DFT results

crystal, symmetry, system, functional, remark, magnetic moment [Bohr magnetons per atom], expt.
LiMnNbO₄, #95, -, LAK, -, 0.71, -
Fe3Ni2, Fmmm, +0.5% biaxial strain in the (001) plane, rSCAN, -, 1.87, "unstrained Fe0.6Ni0.4 (alloy, Fm-3m): saturation moment per atom = 1.8 μB (experimental value quoted from Swartzendruber et al.)"
L10 NiFe, #123, -, DFT (LDA), -, 1.60, "Fe0.5Ni0.5 (alloy, Fm-3m): saturation moment per atom = 1.65 μB (magnetisation)"
Y2CoAg, P4/mmm, -, optB88-vdW, -, 0.11, -
monoclinic CuMnO₂, -, +1.8% shear strain between [001] and [010], DFT (PBEsol), not the ground state, 1.00, -
Mn₂PtPd₅, #123, -, WC, -, 1.07, -
beta-CrPO₄, #63, -, DFT (r2SCAN), -, 0.00, -
FeCoNi, #107, -, DFT (r2SCAN), -, 1.85, "Fe0.3333Co0.3333Ni0.3333 (alloy, Fm-3m): saturation moment per atom = 1.7 μB (5 K, SQUID magnetometry)"